crystal	symmetry	case	theory	remark	result	lab value
BaBiCd2Sb	P3m1, No. 156	(11-20) facet, 4.9 Å thick layer	GGA-PBE	-	surface energy γ 0.3 J/m²	-
GeRuS	Pmn2_1, No. 31	-	PBE0@PBE	-	calculated energy band gap 1.9 eV	-
PbSeSnTe	R3m, No. 160	(11-20) facet, 8.9 Å thick layer	GGA-PBE	-	electron affinity 3.8 eV	-
CaGa2P2	P6_3/mmc, No. 194	(11-20) facet, 7.7 Å thick layer	HSEsol	-	valence band maximum below the vacuum level 4.0 eV	-
MnN2V	R-3m, No. 166	(11-20) facet, 7.2 Å thick layer	GGA-PBE	-	net magnetic moment μ 0.8 μB/atom	-
AlCNbTi	P-3m1, No. 164	(10-10) facet, 10.6 Å thick layer	GGA-PBEsol	-	average nearest-neighbor distance 2.269 angstrom; slab thickness d between the centres of the outermost atoms 9.345 angstrom; separation of the closest pair of atoms 2.026 angstrom	-
AlGa3O6	R3, No. 146	neutral V_Al center, 40-atom simulation cell	GGA-PBE	-	average displacement of first-nearest-neighbor atoms away from the defect site 0.200 angstrom; largest atomic shift in the host crystal 0.256 angstrom	-
BrI2Rb3	P4/mmm, No. 123	(110) facet, 9.1 Å thick layer	HSE06@PBE	-	electron affinity 1.5 eV	-
Ti2SnN3Br	P4/mmm	(110) surface, 10.8 Å film	PET-OMat-S (machine-learned potential)	-	surface energy γ -0.3 J/m²	-
B2 potassium iodide	-	(110) facet, 6.1 Å thick layer	PBE+D4	-	valence band maximum below the vacuum level 5.1 eV	KI (Fm-3m): ionisation energy = 7.19 eV (photoelectric threshold)
tantalum(V) oxide	Pmmn, No. 59	-	GGA-PBEsol	-	calculated energy band gap 2.1 eV	Ta2O5 (Amm2): band gap = 4.0 eV (powder, diffuse reflectance)
CGe2Si3	P3m1, No. 156	ε_biaxial = +2.25%, strain plane (0001) in the ordered-cell basis	GFN1-xTB (tight binding)	-	average DOS within approximately ±0.4 eV of the Fermi level 0.121 states/eV per atom	-
Hf3S3SeTe2	P31m, No. 157	two-dimensional crystal, number of layers: 2	DFT-LDA	doubtful	E_vac − EF 5.0 eV	-
layered α-lithium metaaluminate	-	(11-20) facet, 8.4 Å thick layer	GGA-PBE	-	valence band maximum below the vacuum level 5.9 eV	-
FeB-type hafnium monosilicide	-	(100) facet, 3.4 Å thick layer	r²SCAN	-	E_vac − EF 3.0 eV	-
Zn4Sn2SiGeO12	R3	-	PBE+D3	doubtful: it includes the strain energy of another functional's geometry	ΔE_mix vs. R3 Zn2SnGeO6 and R3 Zn2SnSiO6 4.093 meV/atom	-
Sc3InN4	P4/mmm	Si substituting for In, 1 in 4	GGA-PBEsol	-	substitutional energy -1.2 eV	-
InN	F-43m	(110) surface, 5.3 Å film	r²SCAN+D3(BJ)	-	valence band maximum below the vacuum level 5.3 eV	-
NRu2	R-3m, No. 166	(11-20) facet, 4.1 Å thick layer	GGA-PBEsol	-	average DOS within approximately ±0.2 eV of the Fermi level 1.078 states/eV per atom	-
Zr4Co7Ge6	Im-3m	Ti substituting for Zr, 1 in 8	GGA-PBE	-	lattice parameter along the a axis 7.855 angstrom; average distance from the dopant site to its 12 nearest neighbors 2.760 angstrom; per-atom volume change ΔV/V0 -1.008 %	-
AlN3Sc2	I4/mmm, No. 139	(001) facet, 19.6 Å thick layer	r²SCAN	-	electron affinity 2.7 eV	-
CuPt-type AsGa2Sb	-	-	MACE-MPA-0 (machine-learned potential)	-	ΔHf -0.2 eV/atom	-
Ba4O12SnZr3	P4/mmm, No. 123	neutral V_O center (site 2 of 5), 40-atom cell, μi = μi(pure element)	GGA-PBEsol	-	defect formation enthalpy ΔHf 6.5 eV	-
Al5CuNi	R3m, No. 160	-	GGA-PBEsol	-	lattice parameter along the a axis 2.774 angstrom; cell parameter along the c axis 44.77 angstrom	-
rocksalt lead monotelluride	Fm-3m, No. 225	(001) facet, 16.1 Å thick layer	r²SCAN	-	surface energy γ 0.2 J/m²	-
Al5GaSe3Te3	-	two-dimensional crystal	r²SCAN	-	ΔHf -0.6 eV/atom	-
Bi2Ni3Sn2	C2/m, No. 12	(001) facet, 10.5 Å thick layer	GGA-PBEsol	-	E_vac − EF 4.2 eV	-
tetragonal CsAuCl3	I4/mmm	Zn substituting for Au (4-fold site), 1 in 6	GGA-PBE	-	highest spin magnetic moment among all atomic sites 0.393 Bohr magnetons	-
CrB-type nickel monoboride	-	(001) facet, 10.4 Å thick layer	r²SCAN+rVV10	-	average DOS within approximately ±0.2 eV of the Fermi level 0.287 states/eV per atom	-
AlAs6Ga2In3	P1, No. 1	-	PET-OMat-S (machine-learned potential)	-	polycrystalline longitudinal elastic wave velocity vl 4.312 km s⁻¹; speed of sound (shear waves, polycrystal) 2.434 km s⁻¹; Debye temperature (elastic) 270.3 K	-
antimony(III) selenide	Pnma, No. 62	two-dimensional crystal, number of layers: 3	PBE+D3	-	electron affinity 4.2 eV	Sb2Se3 (Pnma): electron affinity = 4.15 eV
Al3CuPt	P-3m1, No. 164	Zn_Al center (next to 6 Al, 1 Cu and 4 Pt), on 1 of 18 sublattice sites	GGA-PBE	-	lattice parameter along the a axis 4.234 angstrom; cell parameter along the c axis 10.17 angstrom; average distance from the dopant site to its 11 nearest neighbors 2.784 angstrom; per-atom volume change ΔV/V0 0.043 %	-